Computed values

| formula | space group | system | lab value | functional | remark | result |
|---|---|---|---|---|---|---|
| Pd4SiP | Fddd | Ge incorporated on the Si sublattice, 1 in 4 | - | vdW-DF-cx | - | density of states within about 0.4 eV of the Fermi energy 0.553 states/eV per atom |
| SrPd3P | C2/m | neutral interstitial P, 30-atom cell | - | HSEsol | - | density of states within about 0.4 eV of the Fermi energy 0.255 states/eV per atom |
| ordered Hf0.5Zr1.5Au | P4mm | (110) face, 4.6 Å film | - | r2SCAN+rVV10+SOC | - | density of states within about 0.2 eV of the Fermi energy 1.290 states/eV per atom |
| Zr3Ta4C7 | P1 | neutral C vacancy (site 3 of 7), 42-atom cell | - | r²SCAN | - | mean outward NN displacement Δr around the defect 0.116 Å; max. displacement of host atoms 0.159 Å |
| Mn6Co5Ni | Immm | - | - | HSE | - | magnetic moment 2.5 μB/atom |
| BaSr2RhO5 | Immm | (010) face, 5.9 Å film | - | GGA-PBEsol | - | computed band gap 0.0 eV |
| CoIrRu16 | C2/m | - | - | rSCAN | doubtful: it includes the strain energy of another functional's geometry | formation enthalpy 0.1 eV atom⁻¹ |
| Ga3AlNAs3 | Pmm2 | Ti incorporated on the Ga sublattice (site 3 of 3), 1 in 12 | - | r²SCAN | - | computed widest band gap in the vicinity of the Fermi level 0.202 eV; computed energy gap between occupied and unoccupied states 0.202 eV |
| K2MgGeSe4 | I-42m | - | - | WC | doubtful: it includes the strain energy of another functional's geometry | formation enthalpy -1.0 eV atom⁻¹ |
| In8Te3Se2S3 | Cm | neutral Te vacancy (site 1 of 3), 48-atom cell | - | r2SCAN+SOC | - | density of states within about 0.4 eV of the Fermi energy 0.292 states/eV per atom |
| Sr2MgIn2 | P4/mbm | (100) face, 15.8 Å film | - | HISS | - | density of states within about 0.2 eV of the Fermi energy 0.598 states/eV per atom |
| Sr2ZnO2I2 | I4/mmm | ultrathin sheet, 2 layers | - | GGA-PBEsol | - | VBM depth below vacuum 5.2 eV |
| Ru5Rh | R32 | (10-10) face, 6.7 Å film | - | HISS | - | density of states within about 0.2 eV of the Fermi energy 0.745 states/eV per atom |
| Pt3SSe3Te2 | Cm | - | - | r²SCAN | doubtful: it includes the strain energy of another functional's geometry | formation enthalpy -0.4 eV atom⁻¹ |
| GaAl3P2As2 | Amm2 | - | - | SCAN | - | conduction-band effective mass 0.33 m_e |
| 4H-tin disulfide | P63mc | Pb incorporated on the Sn sublattice, 1 in 8 | undoped SnS2 (4-layer polytype, P63mc): band gap 2.22 eV (optical absorption) | HSE | - | computed widest band gap in the vicinity of the Fermi level 1.191 eV; computed energy gap between occupied and unoccupied states 1.191 eV |
| Zr3NO | R-3 | - | - | GGA-PBEsol | - | K_0 200 GPa |
| alpha-MgCl2 | R-3m | sheet, 4 layers | - | r2SCAN+D3(BJ) | - | direction-averaged hole mass m_h (harmonic mean) 7.158 m_e |
| Ca2HfZrSb4 | P2/m | neutral Hf-on-Zr antisite, 32-atom cell | - | HSE | - | density of states within about 0.4 eV of the Fermi energy 0.160 states/eV per atom |
| La6IrRhO14 | C2/m | - | - | BLYP | doubtful: it includes the strain energy of another functional's geometry | formation enthalpy -2.8 eV atom⁻¹ |
| Ta3Al2C | P4132 | (001) surface, 7.0 Å film | - | r²SCAN | - | mean nearest-neighbour (NN) spacing 2.264 Å; slab thickness between the outermost nuclei 6.120 Å; shortest interatomic distance d_min 1.979 Å |
| Sc3Pd2Zn | P4/mmm | - | - | GGA-PBEsol | without LO-TO splitting | ω_max(Γ) 246 cm⁻¹ |
| In3Te | Pnma | (001) face, 6.5 Å film | - | PET-OMAD-S (machine-learned potential) | - | surface energy 0.3 J/m² |
| Ga6As4PSb | P1 | - | - | SOGGA | doubtful: it includes the strain energy of another functional's geometry | formation enthalpy -0.1 eV atom⁻¹ |
| BaSr2Zn | P4mm | (110) face, 5.7 Å film | - | PET-OMAD-S (machine-learned potential) | - | surface energy 0.3 J/m² |
| In7GaP3As5 | P1 | neutral missing P atom (site 1 of 3), 32-atom cell | - | r²SCAN | - | mean outward NN displacement Δr around the defect -0.184 Å; max. displacement of host atoms 0.610 Å |
| Sr2YS3 | P-3m1 | (10-10) surface, 10.5 Å film | - | HISS | - | computed band gap 0.0 eV |
| SnGe5Se3S3 | Cm | - | - | GGA-PBEsol | - | formation enthalpy -0.3 eV atom⁻¹ |
| RhNiCu4 | P4/mmm | (110) face, 7.3 Å film | - | DFT-LDA | doubtful: it includes the strain energy of another functional's geometry | surface energy 2.3 J/m² |
| CoPbO6At | P312 | neutral F interstitial, 27-atom cell | - | DFT-LDA | - | total magnetic moment per cell 1.008 μB; max. atomic spin moment m_s 0.289 μB |
| BaSr3La4N4Se4 | P1 | - | - | r²SCAN | - | computed band gap 1.7 eV |
| Co2PdPt | P-1 | - | - | PBEsol+DMFT | - | largest screened d-shell local moment in the paramagnetic phase 1.507 μB; largest instantaneous d-shell moment m_inst 1.863 μB; quasiparticle mass renormalization 3.433 |